First-principles data

r2SCAN+D3(BJ) run on trigonal Ge₃S₃SeTe₂ in P31m finished: volume per atom = 23.2 Å³/atom
GGA-PBEsol run on cubic Mn₃AuN in Pm-3m (remark: not the ground state; without LO-TO splitting) finished: highest Γ-point phonon frequency = 578 cm^-1
r²SCAN run on hexagonal Rb₂Ag₂SeTe in P-6m2, constrained to the K₂Ag₂SeTe lattice finished: theoretical energy gap = 0.46 eV
r²SCAN run on Zr3V3C2N4 in P3m1 finished: volume per atom = 10.6 Å³/atom
PET-OMAD-S (machine-learned potential) run on wurtzite beryllia in P6₃mc, uniaxially strained by -0.75% along [0001] finished: volume per atom = 6.8 Å³/atom [lab value: unstrained BeO (P63mc): volume = 6.90 Å³/atom (diffraction)]
r2SCAN+D3(BJ)-ATM run on YLuO3 in R32 finished: volume per atom = 14.0 Å³/atom
GGA-PBEsol run on tetragonal Zn₄RhNi in I4/mmm finished: bulk elastic modulus = 120 GPa
HSE run on trigonal SrLaPt₂Zn₂ in P-3m1 finished: volume per atom = 23.5 Å³/atom
r²SCAN run on trigonal Mg₂EuAs₂ in P-3m1, -1.5% equibiaxial strain in (0001) finished: volume per atom = 23.7 Å³/atom
GGA-PBEsol run on cubic ZrNi₄Cu in F-43m finished: E_f = -0.38 eV/atom
GGA-PBEsol run on triclinic NiNbVO₆ in P1 finished: volume per atom = 11.2 Å³/atom
BLYP run on monoclinic Sc₂AlGaN₄ in C2/m finished: volume per atom = 10.7 Å³/atom